Simulation summary

DFT (LDA) run on OSn (F-43m) finished: volume per atom = 19.1 Å³/atom [expt.: OSn (P4/nmm): volume = 18.13 Å³/atom (296 K, diffraction)]
DFT-PBE run on Mg2O3Zn (P-3m1), -3.6% strain along [0001], no Poisson relaxation (remark: without LO-TO splitting) finished: top zone-centre optical mode = 622 cm⁻¹
RPBE run on As2Ni2Sr (I4/mmm) finished: D(E) averaged from about 0.2 eV below to about 0.2 eV above EF = 0.704 states/eV per atom
DFT-PBEsol run on Sc3In2N5 (R-3m), +3% biaxial strain in the (0001) plane finished: mh* (harmonic average over directions) = 0.611 m0, energy relative to the unstrained structure = 27.50 meV atom⁻¹, mean in-plane stress σ∥ (positive = tensile) = 12.09 GPa
DFT-PBEsol run on Ge2Ni2Th (I4/mmm), +1.5% equibiaxial strain in (001) finished: volume per atom = 16.7 Å³/atom
DFT-PBE run on GePd6Si2 (P-6), under uniaxial strain of +2% in the [0001] direction finished: energy relative to the unstrained structure = 1.184 meV atom⁻¹, uniaxial stress (+ tensile, − compressive) = 1.350 GPa
DFT-PBEsol run on MgTi2O4 (Fd-3m) finished: elastic constant C44 = 69.25 GPa, maximum spin magnetic moment on a single atom = 0.090 Bohr magnetons, Poisson's ratio (Hill) = 0.359, polycrystalline longitudinal elastic wave velocity vl = 7.983 km/s, S-wave velocity of the polycrystalline material = 3.741 km/s, elastic Debye temperature θD = 569.2 K
DFT-PBEsol run on B4W (Immm), -1.5% equibiaxial strain in (001) (remark: without LO-TO splitting) finished: top zone-centre optical mode = 876 cm⁻¹